crystal	space group	theory	mean atomic volume [A^3/atom]	expt.
orthorhombic TiNbGe2	Amm2, no. 38	DFT-PBE	16.9	-
L12 LaPb3	-	PBE+D3	30.0	volume = 30.16 Å³/atom (diffraction)